1. chalcopyrite zinc silicon diphosphide, Pb on the Zn site, 1 of 8 replaced: DD-RSH-CAM (remark: doubtful) computed widest band gap in the vicinity of the Fermi level 0.462 eV, total spin moment per cell 0.000 μ_B [measured: undoped ZnSiP2 (chalcopyrite, I-42d): band gap = 2.1 eV]
2. K2NaCrF6 [Fm-3m], (110) surface, 11.7 Å film: N12 (remark: doubtful: it includes the strain energy of another functional's geometry) γ_surf 0.42 J/m²
3. tetragonal ditantalum silicide [I4/mcm, No. 140]: optB88-vdW average DOS within approximately ±0.4 eV of the Fermi level 0.601 states/eV per atom
4. alpha-copper indium selenide, Gd on the In site, 1 of 8 replaced: GGA-PBEsol total spin moment per cell 7.022 μ_B, largest local magnetic moment (spin contribution) 6.780 μ_B
5. PbRuO3 [P21/m]: rVV10 incompressibility 98 GPa [measured: PbRuO3 (orthorhombic perovskite Pbnm, Pnma): bulk modulus = 189.8 GPa (powder, 300 K, synchrotron XRD in diamond anvil cell)]
6. monoclinic Mo2S2SeTe [C2/m, No. 12]: HSE06+D3 lattice parameter a 27.07 angstrom, cell parameter along the b axis 3.251 angstrom, lattice constant c 5.589 angstrom, mass per unit volume 6.323 g/cc, mean NN distance 2.450 angstrom, angle β between the conventional lattice vectors a and c 98.84 °
7. tetragonal ZnCu2I4 [P-42m, No. 111], neutral Cu on the Zn site, vs. pure elements, 28 atoms/cell: SevenNet-l3i5+D3(BJ) (machine-learned potential) E_f 1.10 eV
8. rhombohedral Sc2SbTe [R3m, No. 160]: PET-OMat-S (machine-learned potential) elastic stiffness constant C44 41.46 GPa, isotropic Poisson ratio (VRH) 0.277, polycrystalline longitudinal elastic wave velocity v_l 4.387 km/s, isotropic aggregate V_S 2.435 km/s, Debye temperature from elastic wave velocities 272.8 K
9. trigonal Al3BN2P2 [P3m1, No. 156]: r2SCAN meta-GGA average DOS within approximately ±0.2 eV of the Fermi level 0.033 states/eV per atom
10. tetragonal Sn6Ru4Gd [I-42m, No. 121]: HISS average DOS within approximately ±0.4 eV of the Fermi level 0.271 states/eV per atom, spin polarization P close to the Fermi level 37.83 %, largest local magnetic moment (spin contribution) 7.135 μ_B
11. monoclinic Cu5Mg [C2/m, No. 12]: GGA-PBEsol formation energy per atom -0.02 eV atom⁻¹
12. HfZr2SnSe8 [P-3m1], V substituting for Sn, 1 in 4: HSE06+D3(BJ) (remark: doubtful: it includes the strain energy of another functional's geometry) ΔE_sub -0.54 eV
13. tetragonal InCuTiMg [P4mm, No. 99], (110) surface plane, 6.4 Å thick film: BEEF-vdW work function Φ 4.08 eV
14. rhombohedral Sc8C4N [R-3m, No. 166]: r2SCAN+rVV10 (remark: doubtful: the average over energy may be far from the value at the Fermi level itself, and can even change the other way) average DOS within approximately ±0.4 eV of the Fermi level 0.509 states/eV per atom
15. trigonal Ni2ScLaSi2 [P-3m1, No. 164]: PET-OMat-S (machine-learned potential) volume 17.6 Å^3/atom
16. CoAl2 [P4/mmm], neutral N interstitial, 24-atom cell, Al-rich: r2SCAN+rVV10 E_f -0.36 eV
17. hexagonal Al3MnY3Ge2 [P-62m, No. 189]: GGA-PBEsol formation energy per atom -0.68 eV atom⁻¹
18. orthorhombic AlIn2N2As [Imm2, No. 44], neutral F interstitial defect, 30 atoms per supercell: DFT-LDA average DOS within approximately ±0.4 eV of the Fermi level 0.088 states/eV per atom
19. monoclinic Pt2VMoSe8 [P2, No. 3], nanosheet, 2-layer slab: HSE06 hybrid DFT (remark: doubtful: the cells may differ in a second way, such as a distortion that only some of them made, so their differences needn't come from the stated change) computed bandgap energy 0.85 eV
20. tetragonal neptunium(IV) chloride [I41/amd, No. 141], (110) surface plane, 17.4 Å thick film: GGA-PBEsol (remark: doubtful) work function Φ 6.32 eV
21. TiNi2CuAl2 [Amm2]: EAM (force field) (remark: without LO-TO splitting) maximum zone-center phonon frequency (no LO-TO splitting) 296 cm-1
22. tetragonal RhFeTi4 [P4/mmm, No. 123], (110) surface plane, 6.4 Å thick film: r2SCAN meta-GGA mean NN distance 2.523 angstrom, film thickness (nucleus to nucleus) 4.281 angstrom, shortest interatomic distance d_min 2.421 angstrom
23. monoclinic Bi3CoMn2S6 [C2/m, No. 12]: HISS (remark: doubtful) MnBiS2–CoBiS2 mixing energy (R-3m endmembers as reference) 12.78 meV per atom
24. monoclinic ordered NbAs0.5P0.5 [Cm, No. 8], neutral P monovacancy (site 2 of 2), vs. pure elements, 24 atoms/cell: r2SCAN meta-GGA E_f 4.66 eV